As measured, As4O6 (Fd-3m) has a density of 3.87 g/cm³ (arsenolite, 298 K, X-ray density) and a cohesive energy of 4.1007 eV per atom (arsenolite, 0 K). When cubic As4O6 is calculated with r2SCAN, the calculated density is 3.72 g/cm³ and the cohesive energy per atom is 4.08 eV atom⁻¹. We ran r2SCAN on monoclinic Hf2Rb2O5 (C2/m) and found that its ΔEf is -3.02 eV atom⁻¹. We ran r2SCAN on orthorhombic Pt2MgSr2(011) surface (Immm) and found that its workfunction is 2.58 eV. When Na3Dy4CuPd24O32 (Imm2) is calculated with r2SCAN, the cell volume per atom is 11.9 Å³/atom. When the (111) surface of Fe6Sn23 (Fm-3m) is calculated with r2SCAN (remark: on (111), O next to Sn, H to Fe), the DFT-r2SCAN reaction barrier for H2O dissociation from the adsorbed molecular precursor is 1.11 eV, the r²SCAN barrier height Eb for dissociative chemisorption of gaseous H2O is 0.97 eV, the r2SCAN energy of H2O fragments coadsorbed on neighboring sites is 0.14 eV and the r2SCAN transition-state energy for H2O dissociation is 0.97 eV. We ran r2SCAN on tetragonal SnRu2Sc3Cs (I4/mmm) and found that its shear elastic modulus is 21 GPa and its E-modulus is 51 GPa. We ran r2SCAN on orthorhombic CoScGe (Pnma) and found that its shear elastic modulus is 77 GPa and its E-modulus is 189 GPa. When tetragonal BePt7Mn8 (I4/mmm) is calculated with r2SCAN, the computed band gap Eg is 0.00 eV. When tetragonal SnMg2PbAg4S8 (P-4) is calculated with r2SCAN+rVV10, the ΔEf is -0.58 eV atom⁻¹. When monoclinic Ir24CuO52 (C2/m) is calculated with r2SCAN, the net magnetization is 0.00 μB per atom. We ran r2SCAN+rVV10 on trigonal BiMgLi7(11-20) surface (P3m1) and found that its γ_surf is 0.64 J/m^2. In the lab, TiSi2 (Fddd) shows a bulk modulus of 148.9 GPa (single crystal, Hill average of Nakamura's measured elastic constants). When C40 TiSi2 is calculated with PBEsol, the bulk elastic modulus is 154 GPa. We ran r2SCAN, against HSE06's band edges on the H_i defect in tetragonal ZnAg2SiTe4 (I-4) and found that its position of the defect's donor level below E_CBM is 0.88 eV, its acceptor ionization energy is 0.64 eV, its deepest defect level measured from the nearest band edge is 0.64 eV and its formation energy of H_i⁺ at the VBM is 1.12 eV. When orthorhombic SnSO4 (Cmcm) is calculated with r2SCAN, the net magnetization is 0.00 μB per atom. When orthorhombic SiAs2 (Pbam) is calculated with r2SCAN, the net magnetization is 0.00 μB per atom. When orthorhombic WSc2B3 (Cmcm) is calculated with r2SCAN, the net magnetization is 0.00 μB per atom. We ran r2SCAN on triclinic Mg7Ca8Ge9O32 (P1) and found that its net magnetization is 0.00 μB per atom. When orthorhombic In2SrS4 (Fddd) is calculated with DD-RSH-CAM with spin-orbit coupling, the computed lowest direct band-to-band transition energy minus band gap in DD-RSH-CAM is 0.02 eV. We ran r2SCAN on monoclinic ordered SiTe1.25Se0.75 (P21/c) and found that its net magnetization is 0.00 μB per atom. When monoclinic Ag3SbS4 (C2) is calculated with r2SCAN+rVV10, the cell volume per atom is 23.1 Å³/atom. When hexagonal Re5NbN3 (P63mc) is calculated with r2SCAN, the ΔEf is -0.34 eV atom⁻¹. We ran r2SCAN on monoclinic Mo2BiO6 (C2/c) and found that its calculated density is 7.25 g/cm³, its energy relative to competing phases is 35 meV/atom, its cohesive energy per atom is 5.29 eV atom⁻¹ and its DOS(EF) is 0.35 per eV per atom. We ran r2SCAN+U on tetragonal MoO5P(001) surface (P4/n) (on: cation) and found that its H2O adsorption energy at a metal or metalloid cation site is -0.83 eV, its NH3 adsorption energy at a metal or metalloid cation site is -1.00 eV and its ΔΔE_ads(H2O − NH3) at a metal/metalloid ion site is 0.18 eV. We ran r2SCAN on rhombohedral MgB12H12 (R3) and found that its bulk elastic modulus is 22 GPa.